{"compound": "hexagonal TiB2", "system": "+1% biaxial strain parallel to (0001)", "lab value": "unstrained TiB2 (P6/mmm): a = 3.03 Å, density = 4.5 g/cm³ (whisker)", "method": "DFT-PBEsol", "a-axis length [Å]": 3.048, "unit cell dimension c [Å]": 3.170, "density [g/cm^3]": 4.525, "mean nearest-neighbour distance [Å]": 1.962, "smallest first-neighbour distance of boron [Å]": 1.759, "longest B–X distance (X = first-shell neighbor) [Å]": 1.759}
{"compound": "W2IrCu", "space_group": "Pmm2, orthorhombic", "method": "DFT-PBEsol", "calculated energy gap [eV]": 0.00}
{"compound": "NiSe", "space_group": "P6_3/mmc, hexagonal", "system": "keeping the NiS lattice", "method": "DFT-r2SCAN", "elastic stiffness coefficient c33 [GPa]": 265.9, "elastic stiffness coefficient c44 [GPa]": 47.56, "largest atomic spin magnetic moment [μB]": 0.000, "Poisson's ratio (Hill)": 0.422, "longitudinal sound velocity vl (polycrystalline) [km/s]": 5.759, "speed of sound (shear waves, polycrystal) [km/s]": 2.114}
{"compound": "zinc-blende InP", "space_group": "F-43m, cubic", "lab value": "band gap = 1.34 eV (zincblende, 300 K, direct)", "method": "B3PW91", "calculated energy gap [eV]": 1.69}
{"compound": "ordered Na0.75Li0.25F", "space_group": "Pm-3m, cubic", "method": "DFT-PBEsol", "mean atomic volume [Å^3/atom]": 11.5}
{"compound": "Al6P5N", "space_group": "P31m, trigonal", "method": "PET-OMat-S (machine-learned potential)", "K0 [GPa]": 92}
{"compound": "Ga2AlP2Sb", "space_group": "I-4m2, tetragonal", "method": "DFT (LDA)", "heat of formation [eV/atom]": -0.35}
{"compound": "ScPt2Sn", "space_group": "Fm-3m", "lab value": "volume = 17.28 Å³/atom (diffraction)", "method": "PET-OMat-S (machine-learned potential)", "mean atomic volume [Å^3/atom]": 18.1}
{"compound": "NbW2", "space_group": "I4/mmm, tetragonal", "method": "DFT-PBEsol", "bulk resistivity × MFP, basal plane [10⁻¹⁶ Ω m²]": 8.699, "ρ0λ along c [10⁻¹⁶ Ω m²]": 10.30}
{"compound": "NaCl-type ZnSe", "method": "PW91", "remark": "doubtful", "density of electronic states g(E) within roughly 0.2 eV on either side of the Fermi level [states/eV per atom]": 0.284}
{"compound": "LaYRu4Si4", "space_group": "Cmmm, orthorhombic", "method": "LAK", "density of electronic states g(E) within roughly 0.4 eV on either side of the Fermi level [states/eV per atom]": 0.461}
{"compound": "Ti2CSn MAX phase", "system": "under uniaxial strain of +1% in the [0001] direction", "method": "DFT-r2SCAN", "mean atomic volume [Å^3/atom]": 15.0}